KAgSe (P4/nmm): calculated and measured properties

Volume
- calculated, r2SCANh: 26.03 Å³/atom
- calculated, r2SCAN+D3(BJ): 25.23 Å³/atom
- calculated, rev-vdW-DF2: 25.7 Å³/atom
- calculated, r2SCAN+SOC: 26.06 Å³/atom
- calculated, DFT (r2SCAN): 26.06 Å³/atom
- calculated, hybrid DFT (HSE06): 26.47 Å³/atom
- calculated, r2SCAN+D3(BJ)-ATM: 25.44 Å³/atom
- calculated, DFT-PBEsol: 25.08 Å³/atom
- calculated, DFT (LDA): 23.63 Å³/atom
- calculated, vdW-DF2: 28.85 Å³/atom
- calculated, DFT-PBE: 26.88 Å³/atom
- calculated, vdW-DF: 28.07 Å³/atom
- calculated, AFQMC on the volume (with the RPA's size correction): 25.53 Å³/atom
- calculated, MACE-MPA-0+D3(BJ) (machine-learned potential): 25 Å³/atom
- experiment: 25.84 Å³/atom (diffraction)

Lattice constant c
- calculated, hybrid DFT (HSE06): 7.694 Å
- calculated, DFT-PBEsol: 7.645 Å
- calculated, DFT (r2SCAN): 7.692 Å
- experiment: 7.59 Å (PbFCl type, X-ray diffraction)

Density
- calculated, rev-vdW-DF2: 4.87 g/cm³
- calculated, vdW-DF-cx: 4.94 g/cm³
- calculated, DFT-PBE: 4.65 g/cm³
- calculated, DFT (r2SCAN): 4.8 g/cm³
- calculated, r2SCAN+rVV10: 4.93 g/cm³
- calculated, DFT-PBEsol: 4.977 g/cm³
- calculated, hybrid DFT (HSE06): 4.724 g/cm³
- calculated, HSEsol: 4.96 g/cm³
- experiment: 4.84 g/cm³ (PbFCl type, X-ray density, X-ray diffraction)

Lattice constant a
- calculated, DFT (r2SCAN): 4.508 Å
- calculated, hybrid DFT (HSE06): 4.543 Å
- calculated, DFT-PBEsol: 4.441 Å
- experiment: 4.52 Å (PbFCl type, X-ray diffraction)